DFT results

formula  space group  case  functional  result  experiment
CoO6RuSr2  C2/m  -  r²SCAN+U  ΔHf -2.1 eV atom⁻¹  -
F7HgInPb  Cm  -  HSE06  mean atomic volume 16 Å^3/atom  -
BaMn2N2  P2_1/c  -  r²SCAN  mean atomic volume 17 Å^3/atom  -
Cu2MoTi5  P4mm  -  r²SCAN+rVV10  D_calc 6.29 g/cc; E_coh 4.92 eV atom⁻¹; DOS at EF 0.93 per eV per atom  -
AuCsF2  I4/mcm  -  r²SCAN  mean atomic volume 23 Å^3/atom  -
Au3IrZn4  I4/mmm  -  r²SCAN  G 44 GPa; Young's modulus (Y) 120 GPa  -
FeI6SbTl  P-1  -  r²SCAN+rVV10  mean atomic volume 39 Å^3/atom  -
InLuO3  Pnma  -  HSE06  computed direct gap Eg^dir 4.11 eV  -
B4Ge2Hf3  P-6m2  nonmagnetic calculation  PBE  D_calc 10.18 g/cc; E_coh 6.48 eV atom⁻¹; DOS at EF 0.13 per eV per atom  -
LiPdTi2  Fm-3m  -  PBE  magnetic moment per atom 0.4 μB per atom  -
NaCa2CmTe4  I4/mmm  -  r²SCAN  mean atomic volume 32 Å^3/atom  -
As3Cd4Rb  R-3m  -  r²SCAN+rVV10  magnetic moment per atom 0.0 μB per atom  -
Sr3CoO5  P-3  -  r²SCAN  computed band gap 0.9 eV  -
Ca2FeLiN2  I-42m  -  r²SCAN  computed direct gap Eg^dir 0.81 eV  -
NbNi4As2  P42/mnm  -  r²SCAN  mean atomic volume 13 Å^3/atom  -
NbZn  P4/mmm  (100) surface  r²SCAN  surface energy per unit area 2.4 J/m²  -
LiBO2  P41212  -  r²SCAN  mean atomic volume 7 Å^3/atom  LiBO2 (P21/c): volume = 9.26 Å³/atom (diffraction)
NaSe2Ta  P6_3/mmc  -  r²SCAN with spin-orbit coupling  VBM spin splitting (r2SCAN) 0.000 meV; Rashba spin-orbit coupling strength at the top of the valence band in r2SCAN 0.00 eV Å; conduction-band-edge spin splitting calculated with r²SCAN 0.000 meV; CBM Rashba splitting parameter calculated with r²SCAN 0.00 eV Å; valley splitting Δv of the valence band edge at the r²SCAN level 0.000 meV  -
Al2BaO4  P-62c  -  r²SCAN  computed band gap 4.4 eV  Al2BaO4 (P63): band gap = 5.8 eV (approximate)
LiMnSb  P4_222  -  r²SCAN+rVV10  mean atomic volume 22 Å^3/atom  -
OsSc2  I4/mmm  -  r²SCAN  D_calc 7.67 g/cc; E_coh 5.83 eV atom⁻¹; DOS at EF 0.31 per eV per atom  -
CrSiTh  P4/nmm  -  PBE  magnetic moment per atom 0.0 μB per atom  -
SSb2Te2  P-3m1  -  HSE06  computed band gap 0.5 eV  -
B6Cr2Zr  P6/mmm  -  r²SCAN  mean atomic volume 9 Å^3/atom  -